ZnC2O4·4H2O (P3121): calculated and measured properties

Volume. Calculations give 9.34 Å³/atom with r2SCAN+rVV10. In the lab it is 10.13 Å³/atom (173 K, diffraction).